[r2SCAN meta-GGA] NdNiRuSb2 [P4/nmm, no. 129]: E_f = -0.65 eV per atom
[r2SCAN meta-GGA] Tb2Ni2Cd [Cmmm, no. 65]: E_f = -0.45 eV per atom
[r2SCAN meta-GGA] KBiF4 [P4/mmm]: E_f = -2.77 eV per atom
[r2SCAN meta-GGA] Li3N [P6/mmm]: E_f = -0.45 eV per atom; vs experimental value: formation enthalpy = -164.6 kJ/mol (298 K)
[r2SCAN meta-GGA] ZrCuSiAs [P4/nmm]: E_f = -0.68 eV per atom
[r²SCAN+rVV10] Ba3S2F2 [R-3m, no. 166]: E_f = -3.19 eV per atom
[r²SCAN+rVV10] spinel cadmium indium selenide: E_f = -0.71 eV per atom
[r2SCAN meta-GGA] Ni3GaAl2 [P-3m1, no. 164]: E_f = -0.57 eV per atom
[rev-vdW-DF2] Ti2CF2 [R-3m]: E_f = -2.30 eV per atom
[DFT (PBE)] K2Pt2Sn [Immm, no. 71]: E_f = -0.30 eV per atom
[r²SCAN+rVV10] LaThAu [Pnma]: E_f = -0.49 eV per atom
[r2SCAN meta-GGA] Bi2MnO6 [P312, no. 149]: E_f = -1.38 eV per atom
[r2SCAN meta-GGA] Ca4P6N12S [I-43m]: E_f = -1.17 eV per atom
[r²SCAN+rVV10] Cs2Ag2ZrTe4 [C222, no. 21]: E_f = -0.94 eV per atom
[r²SCAN+rVV10] LaPt4In [F-43m, no. 216]: E_f = -0.89 eV per atom
[DFT (PBE)] B2 YIr [Pm-3m, no. 221]: E_f = -0.79 eV per atom; vs experimental value: formation enthalpy = -132 kJ/mol (powder, direct synthesis calorimetry at 1473 K)
[DFT (PBE)] Ni3Ga4 [P4/mmm, no. 123]: E_f = -0.34 eV per atom
[r2SCAN meta-GGA] YOBr [P4/nmm]: E_f = -3.23 eV per atom
[r2SCAN meta-GGA] HfSi3 [Cmmm, no. 65]: E_f = -0.30 eV per atom
[r²SCAN+rVV10] rhodium monotelluride [P63/mmc, no. 194]: E_f = -0.35 eV per atom
[r2SCAN meta-GGA] Rh6AsP2 [I4/mmm]: E_f = -0.73 eV per atom
[r2SCAN meta-GGA] RbZnScF6 [F-43m, no. 216]: E_f = -3.45 eV per atom
[r2SCAN meta-GGA] Ge3SiO8 [P3221]: E_f = -2.07 eV per atom
[r2SCAN meta-GGA] platinum monoboride [P63/mmc, no. 194]: E_f = 0.07 eV per atom
[r²SCAN+rVV10] HfPdPb [Amm2, no. 38]: E_f = -0.37 eV per atom
[r2SCAN meta-GGA] Sr2ZnBeO4 [I-4, no. 82]: E_f = -2.50 eV per atom
[r²SCAN+rVV10] L12 PtCu3: E_f = -0.15 eV per atom; vs experimental value: formation enthalpy = -43.19 kJ/mol (powder, direct synthesis calorimetry)
[DFT (PBE)] LaCrGe3 [P63/mmc]: E_f = -0.45 eV per atom
[r2SCAN meta-GGA] Mo3Sb7 [Im-3m]: E_f = 0.00 eV per atom
[r²SCAN+rVV10] Cs2PdF6 [Fm-3m, no. 225]: E_f = -2.39 eV per atom
[r2SCAN meta-GGA] Nb5AlSn3 [Imm2, no. 44]: E_f = -0.13 eV per atom
[r2SCAN meta-GGA] Mg3SbAs [P3m1, no. 156]: E_f = -0.61 eV per atom